Crystal  Space group  System  Functional  Remark  Result  expt.
KIn<sub>2</sub>ClBr<sub>2</sub>  I4/mmm  -  PBEsol  -  median of the energy distribution of optical transitions 4.281 eV  -
MgHfSn2  R-3m  (10-10) surface, 5.7 Å film  HSE06  -  computed energy band gap 0.00 eV  -
Li2O  Fm-3m  -  PBEsol  -  computed largest E<sub>g</sub> near the Fermi energy 4.893 eV; computed electronic gap between occupied and empty levels 4.893 eV  band gap 8.0 eV
intermetallic TiV<sub>2</sub>Mn  Immm  (100) surface plane, film thickness 8.8 Å  r2SCAN  doubtful  net magnetization 0.58 μB per atom  -